- S [P3₁21, trigonal], (0001) biaxial strain, ε = +0.75%: HSE06@PBE computed minimum vertical band gap 3.203 eV
- Ruddlesden-Popper Ba2PbO4 [I4/mmm]: DFT-LDA computed minimum vertical band gap 1.756 eV
- O₄SnZr [Cmmm, orthorhombic], (010) biaxial strain, ε = -3%: HSE computed minimum vertical band gap 4.334 eV
- BaSrTi2O6 [P4/mmm], +1.5% uniaxial strain along [001]: GGA-PBEsol computed minimum vertical band gap 1.984 eV [lab value: BaSrTi2O6 (alloy, Pm-3m): smallest direct gap = 3.96 eV (film, optical transmittance)]
- Na₂O₄SnZn [C222₁, orthorhombic], in the unit cell of Na₂ZnGeO₄: GGA-PBE computed minimum vertical band gap 1.935 eV
- GaAgO2 [P63/mmc], on the lattice of ScAgO2: GGA-PBE computed minimum vertical band gap 1.290 eV [lab value: unstrained GaAgO2 (Pna21): band gap = 2.2 eV (powder)]
- ScGe2SbTe5 [P3m1], at 4 GPa: GW (G0W0 from PBE) (remark: doubtful: the step to a band edge, which was taken from another method's bands, may not hold here) computed minimum vertical band gap 0.261 eV
- Hg₃S₂Te [C2, monoclinic], under biaxial strain of +3.6% in the (100) plane, other dimensions fixed: PBE+D3(BJ) computed minimum vertical band gap 0.759 eV
- C₂HfSi [P6₃mc, hexagonal], under biaxial strain of -2.25% in the (0001) plane, other dimensions fixed: HSE06@PBE computed minimum vertical band gap 1.478 eV
- Al₂GaInSe₆ [Pm, monoclinic], +4.5% shear deformation between [001] and [010]: GW (G0W0 from PBEsol) computed minimum vertical band gap 1.839 eV
- ordered Ga₀.₅Al₀.₅N [P3m1, trigonal]: DFT-LDA computed minimum vertical band gap 3.000 eV
- AlInN₃Sc [P3m1, trigonal]: HSE computed minimum vertical band gap 3.564 eV
- ordered Sn₀.₇₅Si₀.₂₅Se₂ [P3̄m1, trigonal]: PBE+D3(BJ) computed minimum vertical band gap 0.702 eV
- AsB₂Sb [P4̄m2, tetragonal]: PBE0 computed minimum vertical band gap 2.185 eV
- InGaSSe, sheet, +2.4% uniaxial strain in its plane, at right angles to a shortest lattice vector: GGA-PBE computed minimum vertical band gap 1.249 eV
- AlGaO₃ [R3̄, rhombohedral], under biaxial strain of +2.4% in the (101̄0) plane, other dimensions fixed: GGA-PBE computed minimum vertical band gap 3.312 eV [lab value: AlGaO3 (alloy, R-3c): band gap = 6.45 eV (film, XPS energy-loss onset)]
- Sn4S7Te [R3m]: HSE computed minimum vertical band gap 0.945 eV
- ordered W₀.₅Mo₀.₅Se₂ [P6̄m2, hexagonal], (0001) biaxial strain, ε = +0.8%: PBE0@PBE computed minimum vertical band gap 2.554 eV [lab value: unstrained W0.5Mo0.5Se2 (alloy, P63/mmc): smallest direct gap = 1.56 eV (optical absorption at room temperature)]
- Al₂GaInN₄ [Pm, monoclinic], (010) biaxial strain, ε = +0.75%: HSE06@PBE computed minimum vertical band gap 2.754 eV
- BaClSb [Cc, monoclinic]: GGA-PBEsol (remark: doubtful: the gap is so narrow that the bands may be crossed or inverted) computed minimum vertical band gap 0.251 eV
- Al₄In₂NP₅ [Cm, monoclinic]: LAK computed minimum vertical band gap 0.639 eV
- Br₆Cs₂PbZn [Pmm2, orthorhombic]: BLYP+D3 computed minimum vertical band gap 2.163 eV
- ordered Mg₀.₃₇₅Zn₀.₆₂₅O [Imm2, orthorhombic], (010) biaxial strain, ε = +1.5%: HSE06@PBE computed minimum vertical band gap 3.195 eV
- Al₂As₄Ga₄PSb [C2, monoclinic], (001) biaxial strain, ε = +1%: HSE06@PBE computed minimum vertical band gap 1.229 eV
- BP [P6₃/mmc, hexagonal]: r²SCAN (remark: doubtful: the gap is so narrow that the bands may be crossed or inverted) computed minimum vertical band gap 0.216 eV [lab value: BP (F-43m): smallest direct gap = 4.25 eV (film, photo- and electroreflectance)]
- ordered Cd₀.₅Zn₀.₅S [P4̄m2, tetragonal], (001) biaxial strain, ε = -4.5%: HSE computed minimum vertical band gap 2.071 eV
- Al₂GaSb₃ [P3m1, trigonal]: HSE06@PBE computed minimum vertical band gap 1.134 eV
- cubic SnTe: GGA-PBE (remark: doubtful: the gap is so narrow that the bands may be crossed or inverted) computed minimum vertical band gap 0.116 eV [lab value: band gap = 0.2 eV]
- InBNP [P3m1], on the lattice of GaBNP: DFT-LDA computed minimum vertical band gap 0.283 eV
- ilmenite-type LiO₃Ta: GGA-PBE computed minimum vertical band gap 4.441 eV [lab value: LiO3Ta (R3c): smallest direct gap = 4.9 eV (298 K)]
- O₅Pb₂Te [C2/c, monoclinic]: HSE06@PBE computed minimum vertical band gap 3.499 eV
- 3C-CSi, (001) biaxial strain, ε = +0.5%: GW (G0W0 from PBE) computed minimum vertical band gap 5.591 eV [lab value: unstrained CSi (cubic, F-43m): smallest direct gap = 6.0 eV (300 K)]